DFT results

SevenNet-0 (machine-learned potential) predicts that Li₃InO₂ [No. 166] (remark: doubtful: it relaxed to a cell whose proportions differ from the given one's by over 8%) has a bulk elastic modulus of 47 GPa.

PET-OMat-S (machine-learned potential) gives Ta₃ZrSi₄ [No. 6] an E_f of -0.56 eV atom⁻¹.

r²SCAN gives hcp Y a V/N of 33.4 Å^3/atom. When it is measured, the volume is 33.01 Å³/atom (diffraction).

PBEsol predicts that MoSn2 [P6222] has a calculated bandgap of 0.19 eV.

LDA gives Y₂SbTe₂S [No. 164] a V/N of 25.9 Å^3/atom.

r²SCAN gives AlGa₂As₃ [No. 44] ((001) biaxial strain, ε = +1.5%) a calculated bandgap of 1.24 eV.

PBE+D3(BJ) predicts that CdS [No. 187] (remark: doubtful) has an electronic density of states near the Fermi level (within about 0.2 eV) of 0.140 states/eV per atom.

PBEsol gives rutile GeO2 [P42/mnm] a static dielectric constant of 13.9. As measured, it has a static permittivity of 14.5 (single crystal, in the basal plane, infrared reflectance).

MACE-MPA-0 (machine-learned potential) predicts that Cd₂CaBaO₄ [No. 123] has an E_f of -1.83 eV atom⁻¹.

SevenNet-l3i5 (machine-learned potential) gives V₂Ti₄HfN₇ [No. 160] (remark: without LO-TO splitting) a highest-frequency Γ mode without LO–TO splitting of 707 1/cm.

SevenNet-0+D3(BJ) (machine-learned potential) predicts that SiO₂ [No. 182] has a V/N of 15.7 Å^3/atom. Experiment gives SiO2 (P3221) a volume of 12.56 Å³/atom (diffraction).

PBEsol predicts that AgCuK₄P₂ [No. 12] ((100) biaxial strain, ε = +1%) has a distance from K to its farthest first-shell neighbor of 4.038 Å and a strain component in the direction normal to (100) of -0.712 %.

CHGNet 0.3.0 (machine-learned potential) gives Bi₂Ba₂O₅ [No. 14] ((001) biaxial strain, ε = +1.2%) a strain energy E_s of 1.155 meV/atom and a mean in-plane normal stress in the tension-positive convention of 0.721 GPa.

revTPSS gives AlGaO₃ [No. 221] (lattice parameters set to ScAlO₃ values) an electronic density of states near the Fermi level (within about 0.2 eV) of 0.375 states/eV per atom.

PBE0+D4 gives CdCa₅O₆ [No. 8] (+0.75% uniaxial strain parallel to [100]) a calculated bandgap of 4.52 eV.

r²SCAN predicts that Hg₂Pt [No. 123] (-3% uniaxial strain parallel to [110]) has a lowest ω_opt(Γ) (< 0 if imaginary) of 49.10 1/cm.

PBEsol predicts that tetragonal Ruddlesden–Popper Ni₃La₄O₁₀ has a V/N of 11.6 Å^3/atom. In the lab, Ni3La4O10 (Cmce) shows a volume of 12.16 Å³/atom (diffraction).

HSE06 predicts that NbRuSr₂O₆ [No. 123] has a calculated bandgap of 0.00 eV.

PBEsol predicts that a sheet of MnBi2Te4 has a highest spin magnetic moment among all atomic sites of 4.349 μ_B.

HSE06@PBE gives Nb₂LiKO₆ [No. 155] (under 4 GPa) a calculated minimum direct energy gap of 3.924 eV.

RPBE predicts that Al₄NiRu₂Mn [No. 65] has an electronic density of states near the Fermi level (within about 0.4 eV) of 0.498 states/eV per atom, a DOS spin polarization near E_F of -41.19 % and a highest spin magnetic moment among all atomic sites of 2.147 μ_B.

PBE gives Mg₂GeSiO₆ [No. 146] (strained +1.5% in shear between [112̄0] and [0001]) an average nearest-neighbour interatomic distance of 1.865 Å, a smallest first-neighbour distance of oxygen of 1.786 Å and a distance from O to its farthest first-shell neighbor of 2.235 Å.

PBEsol gives FeB4 [Pnnm] (+3% biaxial strain in the (010) plane) an a-axis lattice constant of 4.603 Å, a lattice constant b of 5.211 Å, a lattice constant c of 3.082 Å, a ρ_calc of 4.452 g/cm^3, an average nearest-neighbour interatomic distance of 1.762 Å and a smallest first-neighbour distance of boron of 1.700 Å. Experiment gives FeB4 (orthorhombic Pnnm) a = 4.579, b = 5.298, c = 2.999 Å (single crystal X-ray diffraction, on the paper's own axes).

PBE gives Mg2Sn2As3 [R3m] (-2% biaxial strain in the (10-10) plane) an electronic density of states near the Fermi level (within about 0.2 eV) of 0.317 states/eV per atom, a strain energy E_s of 4.739 meV/atom and a mean in-plane normal stress in the tension-positive convention of -1.673 GPa.

HSE06@PBE gives ZnSnO2 [P4mm] (at 1 GPa) a calculated minimum direct energy gap of 2.276 eV.

LDA gives FeY₂NaO₆ [No. 148] (+1.5% uniaxial strain parallel to [0001]) a magnetization M of 0.30 μB/atom.

PBE predicts that hcp Li [P63/mmc] has an electronic density of states near the Fermi level (within about 0.2 eV) of 0.489 states/eV per atom and an average Fermi velocity of 7.891 10⁵ m/s.

r²SCAN gives Pb₃La [No. 221] a V/N of 30.2 Å^3/atom. Experiment gives Pb3La (Pm-3m) a volume of 29.52 Å³/atom (diffraction).

PET-OMat-S (machine-learned potential) gives Sn₂LaKO₆ [No. 38] ((010) biaxial strain, ε = -2%) a V/N of 13.5 Å^3/atom.

optB88-vdW predicts that Mg₄STe₃ [No. 115] ((001) biaxial strain, ε = -0.75%) has a V/N of 31.0 Å^3/atom.

rigid-ion Morse (force field) predicts that ZnMg₂O₃ [No. 12] ((001) biaxial strain, ε = -0.75%) has a strain energy E_s of 1.196 meV/atom and a mean in-plane normal stress in the tension-positive convention of -2.749 GPa.

PBE predicts that CdMg₃Ge₄O₈ [No. 6] has a V/N of 15.1 Å^3/atom.